BaSiP$_2$O$_8$ [C2/m], -2.4% (001) biaxial strain | r2SCAN (remark: doubtful) | hole effective mass (harmonic mean over directions) 2.232 m_e
Ag$_8$CuBi$_3$ [P3m1] | r2SCAN+SOC | ΔH$_f$ 0.24 eV atom⁻¹
ordered Cd$_{0.75}$Zn$_{0.25}$Se$_{0.5}$Te$_{0.5}$ [R3m] | PET-OMat-S (machine-learned potential) | elastic stiffness coefficient c$_{44}$ 13.39 GPa | ν$_{VRH}$ 0.331 | v$_L$ (polycrystal) 3.362 km/s | transverse elastic wave velocity in the polycrystal 1.692 km/s | θ$_D$^el 179.1 K
Cl [Pbca], at 8 gigapascals | rVV10 (remark: doubtful: it relaxed to a cell whose proportions differ from the given one's by over 8%) | cell volume per atom 20.1 Å³ per atom [lab value: Cl (Cmce) at ambient pressure: volume 29.12 Å³/atom (160 K, diffraction)]